Comparing methods with experiment: highest zone-center phonon (calculated without LO-TO splitting)

Ag3AsS3 (R3c): calculated: r2SCAN meta-GGA 363 cm⁻¹; DFT (PBEsol) 356.4 cm⁻¹ | experiment: 364 cm⁻¹ (powder, 77 K, infrared absorption)
Rb3Ta(O2)4 (I-42m): calculated: DFT (PBEsol) 903.4 cm⁻¹; r2SCAN meta-GGA 901 cm⁻¹; PET-OMAD-S (machine-learned potential) 884.6 cm⁻¹ | experiment: 831 cm⁻¹ (powder, room-temperature Raman)
C5H9NO3S (P1): calculated: r2SCAN+D3(BJ) 3502 cm⁻¹; PET-OMat-S+D3(BJ) (machine-learned potential) 3385 cm⁻¹; rVV10 3365 cm⁻¹; HSE06+D3(BJ) 3557 cm⁻¹ | experiment: 3390 cm⁻¹ (FTIR)
gibbsite Al(OH)3: calculated: r2SCAN+rVV10 3743 cm⁻¹ | experiment: 3620 cm⁻¹ (gibbsite, powder, infrared spectroscopy)
vacancy-ordered double perovskite Cs2PtI6: calculated: r2SCAN meta-GGA 174 cm⁻¹; r2SCAN+rVV10 177 cm⁻¹; DFT (PBEsol) 181.1 cm⁻¹ | experiment: 180 cm⁻¹ (powder, far-infrared ATR-FTIR)
KBrF4 (I4/mcm): calculated: r2SCAN meta-GGA 514 cm⁻¹; PET-OMAD-S (machine-learned potential) 508 cm⁻¹; r2SCAN+rVV10 518 cm⁻¹; DFT (PBEsol) 511.1 cm⁻¹ | experiment: 530 cm⁻¹ (Raman spectroscopy)
K2NiF6 (Fm-3m): calculated: r2SCAN meta-GGA 658.5 cm⁻¹; r2SCAN+U 655 cm⁻¹; DFT (PBEsol) 640.5 cm⁻¹; DFT (PBE) 607.6 cm⁻¹; r2SCAN+rVV10 659 cm⁻¹ | experiment: 658 cm⁻¹ (nu3 Ni-F stretch)
spinel CdCr2S4 (Fd-3m): calculated: MACE-MPA-0 (machine-learned potential) 351.5 cm⁻¹; PET-OMat-S (machine-learned potential) 370.7 cm⁻¹; DFT (PBEsol) 382.1 cm⁻¹; DFT (PBE) 366.9 cm⁻¹; PBEsol+U 374 cm⁻¹; r2SCAN meta-GGA 387.2 cm⁻¹ | experiment: 396 cm⁻¹ (cubic spinel, single crystal, Raman scattering)
Pd3P2S8 (P-3m1): calculated: r2SCAN+rVV10 717 cm⁻¹; r2SCAN meta-GGA 722 cm⁻¹; PBE+D3(BJ) 700.6 cm⁻¹ | experiment: 720 cm⁻¹ (Raman)
scheelite-type CaZnF4: calculated: r2SCAN+rVV10 484 cm⁻¹; r2SCAN meta-GGA 480.9 cm⁻¹; DFT (PBEsol) 470.8 cm⁻¹ | experiment: 474 cm⁻¹ (scheelite, single crystal, 300 K, Raman scattering)
orthoferrite SmFeO3: calculated: r2SCAN+U 655 cm⁻¹ | experiment: 640.5 cm⁻¹ (powder, 80 K, Raman)
delafossite AgAlO2 (R-3m): calculated: SG4 692.2 cm⁻¹; HSE06 hybrid DFT 716 cm⁻¹; DFT (PBE) 670.4 cm⁻¹; PET-OMat-S (machine-learned potential) 665.7 cm⁻¹; DFT (PBEsol) 695 cm⁻¹; DFT-LDA 718.1 cm⁻¹; r2SCAN+D4 720.2 cm⁻¹; r2SCAN meta-GGA 712.5 cm⁻¹ | experiment: 711 cm⁻¹ (3-layer polytype, powder, Raman)
α-quartz GeO2 (P3221): calculated: DFT (PBEsol) 902.6 cm⁻¹; PET-OMAD-S (machine-learned potential) 898.2 cm⁻¹; PET-OMAD-S+D3(BJ) (machine-learned potential) 894.7 cm⁻¹; PET-OMat-S (machine-learned potential) 885.6 cm⁻¹; r2SCAN meta-GGA 944 cm⁻¹; DFT (PBE) 882.3 cm⁻¹; DFT-LDA 914 cm⁻¹; rigid-ion Morse (force field) 1041 cm⁻¹ | experiment: 960 cm⁻¹ (Raman)
cubic ZrW2O8 (P213): calculated: r2SCAN meta-GGA 1036 cm⁻¹; r2SCANh 1055 cm⁻¹ | experiment: 1030 cm⁻¹ (powder, 298 K, Raman)
Sb2Se3 (Pnma): calculated: PBE+D3(BJ) 215.3 cm⁻¹ | experiment: 213.3 cm⁻¹ (orthorhombic Pbnm, single crystal, Raman spectroscopy); 213 cm⁻¹ (at 300 K, by Raman spectroscopy, on a single crystal)
TbAsO4 (I41/amd): calculated: DFT (PBEsol) 859 cm⁻¹; r2SCAN meta-GGA 887 cm⁻¹ | experiment: 888 cm⁻¹ (polarised Raman)